Simulation summary

RbKS [Pnma], selenium substituting for sulfur (SeS), 1 out of 8
functional: HISS
calculated widest gap near the Fermi level: 3.663 eV
calculated gap between filled and empty levels: 3.663 eV

HfSnGe2O8 [C2/m], sulfur substituting for oxygen (SO) (next to 1 Ge, 1 Hf and 1 Sn), 1 out of 24
functional: mBJ
calculated widest gap near the Fermi level: 3.021 eV
calculated gap between filled and empty levels: 3.021 eV

Cu2O [Pn-3m]
functional: r2SCANh
calculated widest gap near the Fermi level: 1.691 eV
calculated gap between filled and empty levels: 1.691 eV
lab value: band gap = 2.1 eV (298 K)

CaZnSi2N4 [I-4]
functional: HISS
calculated widest gap near the Fermi level: 4.959 eV
calculated gap between filled and empty levels: 4.959 eV

Cd5ZnS6 [P31m]
functional: DFT-HSE06
calculated widest gap near the Fermi level: 2.319 eV
calculated gap between filled and empty levels: 2.319 eV

monoclinic zinc molybdenum oxide, sulfur substituting for oxygen (SO) (3-fold site), 1 out of 32
functional: DFT-HSE06
calculated widest gap near the Fermi level: 2.390 eV
calculated gap between filled and empty levels: 2.390 eV
lab value: undoped ZnMoO4 (wolframite, P2/c): band gap = 3.22 eV

LaCuO3 [P21/c]
functional: r2SCANh
calculated widest gap near the Fermi level: 2.188 eV
calculated gap between filled and empty levels: 2.188 eV

ilmenite zinc tin trioxide, tungsten substituting for zinc (WZn), 1 out of 8
functional: r2SCAN0
calculated widest gap near the Fermi level: 2.375 eV
calculated gap between filled and empty levels: 2.216 eV
net spin moment of the cell: 2 μB
lab value: undoped ZnSnO3 (R-3): band gap = 3.7 eV (powder, optical absorption)